First-principles data

With r²SCAN, we obtain for RhPd6Pt in P4/mmm a net moment of 0.49 μB per atom.
Calculations on rhombohedral Mn4VHf in No. 160 with r²SCAN yield a nearest neighbours (Mn–Mn) of 2.46 Å, a nearest neighbours (Hf–Mn) of 2.83 Å and a nearest neighbours (V–Mn) of 2.85 Å.
With r²SCAN+rVV10 shifted to the HSE06 gap, we obtain for triclinic C14H18Cl2N6O6Pd in No. 2 a refractive index at 589 nm (at 37° from c) of 1.69, a refractive index at 589 nm (at 26° from a) of 1.82 and a refractive index at 589 nm (at 40° from b) of 1.99.
Calculations on trigonal HfLiNaF6 in No. 163 with r²SCAN yield a cohesive energy with spin-orbit coupling of 5.20 eV/atom.
With r²SCAN, we obtain for tetragonal Ni12Co3Cr in No. 123 a net moment of 1.06 μB per atom.
With r²SCAN+U shifted to the HSE06 gap, we obtain for monoclinic Nb4Ta4Mn4MgO24 in No. 3 a calculated onset above band gap of 0.07 eV, an onset of direct absorption at 10 per μm of 1.59 eV, a direct absorption at 589 nm of 4.9 per μm and an efficiency of an ideal solar cell 0.5 μm thick by direct absorption of 30.2 %.
With r²SCAN, we obtain for ScPS in P4/nmm a permittivity at 633 nm (ε1) of 14 and a permittivity at 633 nm (ε2) of 15.
With r²SCAN, we obtain for orthorhombic Ga4Au5Ba2 in No. 69 a states at the Fermi level of 0.43 per eV per atom.
Calculations on rhombohedral AlAg2PdY4 in No. 166 with r²SCAN yield a plasma frequency of 3.86 eV, a rms Fermi velocity of 4.58 ×10⁵ m/s, a resistivity times mean free path of 15.7 ×10⁻¹⁶ Ω m², a lowest plasma frequency of 3.54 eV, a highest plasma frequency of 4.02 eV and a resistivity times mean free path along best axis of 14.7 ×10⁻¹⁶ Ω m².
Calculations on cubic Fe2W in No. 227 with r²SCAN yield a colour CIELAB (L*) of 81, a colour CIELAB (a*) of -1, a colour CIELAB (b*) of 1 and a colour CIELAB (C*) of 2.
As measured, InTe (I4/mcm) has a bulk modulus of 28.7 GPa (high-pressure diffraction). With r²SCAN+rVV10, we obtain for rhombohedral InTe in No. 160 a calculated least direct gap slope with log volume of 0.20 eV and a hydrostatic bulk modulus of 21.1 GPa.
Calculations on the 121Sb Mössbauer resonance in monoclinic Ca2SbBr in No. 15 with r²SCAN+rVV10 yield a mean isomer shift against InSb of 1.65 mm/s.